Simulation summary

We ran PBE+D3(BJ) on ReNbSe$_4$ (P-6m2) and found that its density of states within about 0.2 eV of the Fermi energy is 0.787 states/eV per atom.
When Au (P63/mmc) is measured, the volume is 17.77 Å³/atom (diffraction). We ran GGA-PBEsol on 2H-Au and found that its volume per atom is 17.0 Å³ per atom.
We ran GGA-PBEsol on B$_4$As$_3$Sb (Cm) ((001) in-plane biaxial strain of -3%) (remark: without LO-TO splitting) and found that its ω$_{max}$(Γ) is 743 1/cm.
When A-site-ordered spinel Cr$_4$GaCuS$_8$ (uniaxial strain ε = +1% along [111]) is calculated with GGA-PBE, the magnetic moment per atom is 0.85 Bohr magnetons per atom.
When PtCoSi (P63/mmc) is calculated with SevenNet-l3i5 (machine-learned potential), the Hill-averaged shear modulus G$_H$ is 54.17 GPa, the modulus of elasticity (Hill average) is 152.4 GPa, the second-order elastic constant C$_{11}$ is 361.2 GPa, the second-order elastic constant C$_{12}$ is 272.4 GPa, the second-order elastic constant C$_{13}$ is 222.3 GPa and the second-order elastic constant C$_{33}$ is 323.1 GPa.
We ran PBE+D3(BJ) on ordered In$_{0.5}$Ga$_{0.25}$Al$_{0.25}$Sb (Pm) and found that its computed energy gap is 0.00 eV.
When a two-dimensional crystal of ReSSe is calculated with GGA-PBEsol, the density of states within about 0.2 eV of the Fermi energy is 0.297 states/eV per atom.
We ran DFT-LDA on ordered Hf$_{0.375}$Zr$_{0.625}$N (P3m1) and found that its density of states within about 0.4 eV of the Fermi energy is 0.251 states/eV per atom.
When a sheet of WMoS4 is calculated with r2SCAN meta-GGA, the ionization potential (IP) is 5.99 eV.
In experiments on WMoS2Se2 (alloy, P63/mmc), the optical gap is 1.74 eV (nanostructure, UV-Vis absorbance). We ran HSE06@PBE on WMoS2Se2 (P-6m2) (+1% uniaxial strain along [1-100], other dimensions held) and found that its computed energy gap is 0.91 eV.
We ran rigid-ion Morse (force field) on SrSc2ZrO6 (Pmc21) and found that its volume per atom is 12.2 Å³ per atom.
When Ti$_2$HfN$_3$ (C2/m) (chemically ordered, Immm) is calculated with RPBE, the density of states within about 0.4 eV of the Fermi energy is 0.429 states/eV per atom.
We ran MACE-MPA-0 (machine-learned potential) on CoPdTi$_2$Si$_4$ (Pm) and found that its Hill-averaged shear modulus G$_H$ is 47.35 GPa, its modulus of elasticity (Hill average) is 126.6 GPa, its Poisson's ratio (Voigt–Reuss–Hill average) is 0.337, its longitudinal wave velocity of the polycrystalline aggregate is 6.019 km s⁻¹, its polycrystalline shear wave velocity is 2.985 km s⁻¹ and its Debye temperature Θ$_D$ from the average sound velocity is 408.2 K.
We ran HSEsol on Ti$_2$HfSr$_3$O$_9$ (P4/mmm) and found that its computed energy gap is 3.16 eV.
In the lab, unstrained Ga2O3 (β, C2/m) shows a smallest direct gap of 4.9 eV (ARPES). We ran PBE0@PBE on Ga2O3 (R-3) (on the lattice of Al2O3) and found that its computed smallest direct gap is 6.410 eV.
When InTi$_2$C MAX phase (under an applied pressure of 12 GPa) is calculated with r2SCAN meta-GGA, the frequency of the lowest Γ-point optical mode (negative values denote imaginary frequencies) is 77.01 1/cm.